Computed values

Crystal  Symmetry  System  Method  Volume [Å³ per atom]  expt.
TaIr<sub>3</sub>  P6<sub>3</sub>/mmc, hexagonal  -  DFT (PBE)  15.1  TaIr3 (Pm-3m): volume 14.70 Å³/atom (diffraction)
Gd<sub>2</sub>Pd<sub>2</sub>Cd  P4/mbm, tetragonal  -  r2SCAN meta-GGA  22.4  -
Ba<sub>3</sub>Sr<sub>2</sub>F<sub>10</sub>  R-3m, rhombohedral  -  r2SCAN meta-GGA  18.4  -
CsReCl<sub>4</sub>  I4/mcm, tetragonal  -  r2SCAN+rVV10  32.8  -
ThNF  R-3m  -  r2SCAN+rVV10  15.6  -
Mg(BH4)2  P42nm  -  r2SCAN+rVV10  8.4  -
trigonal kalsilite (KAlSiO<sub>4</sub>)  -  -  HSE06 hybrid DFT  14.6  volume 14.32 Å³/atom (diffraction)
Ca<sub>2</sub>CuO<sub>3</sub>  Immm, orthorhombic  -  HSE06+D3  12.0  volume 12.56 Å³/atom (diffraction)
Br  Cmce, orthorhombic  -  r2SCAN+D3  31.3  volume 33.99 Å³/atom (250 K, diffraction)
Na<sub>2</sub>CdO<sub>2</sub>  P4<sub>2</sub>/nmc, tetragonal  -  r2SCAN meta-GGA  15.0  -
Li<sub>5</sub>CuBi<sub>2</sub>  I-42d, tetragonal  -  r2SCAN+rVV10  17.7  -
Ba<sub>3</sub>PbHf<sub>2</sub>O<sub>9</sub>  P-3c1, trigonal  without spin polarization  r2SCANh  14.8  -